Simulation summary

LC-ωPBE+SOC run on PbTe (P63/mmc), +2.4% biaxial strain in the (11-20) plane finished: atomic volume = 34.8 Å^3/atom [experiment: unstrained PbTe (Fm-3m): volume 33.61 Å³/atom (298 K, diffraction)]